{"compound": "tetragonal NaZnP", "space_group": "P4/nmm, tetragonal", "method": "r²SCAN", "volume [Å³ per atom]": 18.6}
{"compound": "Sn2Si", "space_group": "Imma", "method": "r²SCAN", "density of states within about 0.2 eV of the Fermi level [states/eV per atom]": 0.058}
{"compound": "orthorhombic Sr₂TeCl₂", "space_group": "Ibam, orthorhombic", "method": "PBE+D3(BJ)", "volume [Å³ per atom]": 38.5}
{"compound": "rhombohedral CdMgSTe", "space_group": "R3m, rhombohedral", "system": "+3% biaxial strain parallel to (10-10), zero out-of-plane strain", "method": "GGA-PBE", "mean distance to the nearest neighbour [Å]": 2.664, "shortest distance from S to its first shell of neighbours [Å]": 2.604, "longest distance from S to its first shell of neighbours [Å]": 2.645}
{"compound": "AlN", "space_group": "F-43m", "method": "GW (G0W0 from LDA)", "theoretical band gap [eV]": 4.87, "expt.": "band gap 5.34 eV (zincblende)"}
{"compound": "tetragonal ordered HgSe₀.₈Te₀.₂", "space_group": "I-4m2, tetragonal", "system": "under uniaxial strain of +1% in the [001] direction", "method": "GGA-PBEsol", "mean transverse strain [%]": -0.412}
{"compound": "trigonal WMoS₃Se", "space_group": "P3m1, trigonal", "system": "(0001) plane strained biaxially by -0.8%", "method": "GFN1-xTB (tight binding)", "remark": "doubtful: it relaxed to a cell whose proportions differ from the given one's by over 8%", "volume [Å³ per atom]": 17.5}
{"compound": "Mo2CoPdSi2", "space_group": "R-3m", "method": "DFT-LDA", "density of states within about 0.2 eV of the Fermi level [states/eV per atom]": 0.654}
{"compound": "cubic Ti₃NbC₄", "space_group": "P-43m, cubic", "system": "under uniaxial strain of -1% in the [110] direction", "method": "r²SCAN", "density of states within about 0.2 eV of the Fermi level [states/eV per atom]": 0.388}
{"compound": "orthorhombic NaScSe₂O₆", "space_group": "Pnma, orthorhombic", "method": "r²SCAN", "longest distance from Se to its first shell of neighbours [Å]": 1.712}
{"compound": "zincblende indium arsenide", "system": "+6.75% shear deformation between [001] and [110]", "method": "GFN1-xTB (tight binding)", "lowest optical phonon at the zone centre (negative if imaginary) [cm⁻¹]": 224.2}
{"compound": "monoclinic In₂AlGaN₄", "space_group": "Cm, monoclinic", "system": "+1% biaxial strain parallel to (100), zero out-of-plane strain", "method": "PET-OMat-S (machine-learned potential)", "energy relative to the unstrained cell [meV/atom]": 2.912, "mean in-plane stress, positive in tension [GPa]": 3.387}
{"compound": "triclinic CdZnNbVO₇", "space_group": "P1, triclinic", "system": "(001) plane strained biaxially by -3%", "method": "r2SCAN+rVV10", "remark": "doubtful", "hole mass (harmonic mean over directions) [m_e]": 2.546}
{"compound": "wurtzite AlSb", "space_group": "P63mc", "method": "PET-OMAD-S (machine-learned potential)", "volume [Å³ per atom]": 29.1, "expt.": "AlSb (F-43m): volume 28.86 Å³/atom (diffraction)"}
{"compound": "ordered Zn₀.₅Hg₀.₅Br₂", "system": "freestanding sheet, +2.4% equibiaxial in-plane strain", "method": "SCAN", "mean electron mass [electron masses]": 0.47}
{"compound": "monoclinic ordered Ga₀.₂₅Al₀.₇₅N", "space_group": "Pm, monoclinic", "method": "r²SCAN", "theoretical band gap [eV]": 4.16, "expt.": "Ga0.25Al0.75N (alloy, wurtzite, P63mc): band gap 5.25 eV (film, 300 K, deep-UV photoluminescence)"}
{"compound": "triclinic cadmium indium telluride", "space_group": "P1, triclinic", "method": "DFT-LDA", "theoretical band gap [eV]": 0.33, "expt.": "CdIn2Te4 (I-4): band gap 1.15 eV (indirect)"}
{"compound": "tetragonal YBi₂O₄Cl", "space_group": "P4/mmm, tetragonal", "system": "(110) plane strained biaxially by +1.5%", "method": "DFT-LDA", "energy relative to the unstrained cell [meV/atom]": 4.169, "mean in-plane stress, positive in tension [GPa]": 2.695}
{"compound": "monoclinic TaMoS₄", "space_group": "Pm, monoclinic", "system": "(001) plane strained biaxially by +1.2%", "method": "DFT-LDA", "density of states within about 0.2 eV of the Fermi level [states/eV per atom]": 0.440}
{"compound": "tetragonal TaWC₂", "space_group": "P4/mmm, tetragonal", "method": "PET-OMat-S (machine-learned potential)", "bulk modulus [GPa]": 340}
{"compound": "tetragonal ordered InP₀.₅As₀.₅", "space_group": "P-4m2, tetragonal", "system": "+2.4% biaxial strain parallel to (001), zero out-of-plane strain", "method": "PBE+D3", "lowest optical phonon at the zone centre (negative if imaginary) [cm⁻¹]": 72.19}
{"compound": "hexagonal In₂GaAlS₆", "space_group": "P-6m2, hexagonal", "method": "PBEsol+D3(BJ)-ATM", "volume [Å³ per atom]": 20.2}
{"compound": "cubic Co₂RuSi", "space_group": "Fm-3m, cubic", "system": "lattice fixed to that of Co₂FeSi", "method": "TPSS", "net moment [μB per atom]": 0.98}
{"compound": "Ge3TiO8", "space_group": "Cmmm", "method": "GW (G0W0 from PBE)", "theoretical smallest direct gap [eV]": 1.194}
{"compound": "Mg2SSe", "space_group": "R-3m", "system": "+1.2% biaxial strain in the (11-20) plane", "method": "PBEsol+D3(BJ)", "hole mass (harmonic mean over directions) [m_e]": 0.391, "energy relative to the unstrained cell [meV/atom]": 2.606, "mean in-plane stress, positive in tension [GPa]": 1.850}
{"compound": "PbS", "space_group": "F-43m", "method": "r2SCAN+rVV10", "density [g/cm³]": 5.600, "mean distance to the nearest neighbour [Å]": 2.846, "lattice constant a [Å]": 6.572, "shortest distance from Pb to another atom [Å]": 2.846, "expt.": "PbS (phase not stated): density 7500 kg/m³ (cubic)"}
{"compound": "M'-type yttrium tantalate", "system": "(001) plane strained biaxially by +1.6%", "method": "GGA-PBE", "volume [Å³ per atom]": 12.9, "expt.": "unstrained YTaO4 (P2/c): volume 12.25 Å³/atom (diffraction)"}
{"compound": "orthorhombic zirconium digermanide", "space_group": "Cmcm, orthorhombic", "system": "under uniaxial strain of +3.6% in the [100] direction", "method": "GGA-PBE", "theoretical band gap [eV]": 0.00, "expt.": "unstrained ZrGe2 (oC12 (ZrSi2), Cmcm): band gap 0 eV (a metal, no gap)"}
{"compound": "rhombohedral Mg₆ZnO₇", "space_group": "R-3m, rhombohedral", "system": "under uniaxial strain of +0.8% in the [0001] direction", "method": "GGA-PBE", "hole mass (harmonic mean over directions) [m_e]": 1.619, "energy relative to the unstrained cell [meV/atom]": 0.549, "uniaxial stress, positive in tension [GPa]": 2.475}
{"compound": "CuAu-ordered silver indium selenide", "system": "(110) plane strained biaxially by +1.5%", "method": "MACE-MPA-0+D3(BJ) (machine-learned potential)", "remark": "without LO-TO splitting", "top optical phonon [cm⁻¹]": 199, "expt.": "unstrained AgInSe2 (I-42d): highest zone-centre phonon 219 cm⁻¹ (single crystal, polarised far-infrared reflectivity at room temperature)"}
{"compound": "MoO3", "system": "sheet", "method": "HSE03", "theoretical band gap [eV]": 2.88}
{"compound": "tetragonal RhCo₂Pt₃", "space_group": "P4/mmm, tetragonal", "system": "under uniaxial strain of +0.5% in the [100] direction", "method": "MACE-MPA-0 (machine-learned potential)", "volume [Å³ per atom]": 14.1}